CaFe2P2O9H [Pbam] | r²SCAN+U | volume: 11.1 Å³ per atom; vs lab value: volume 10.98 Å³/atom (diffraction)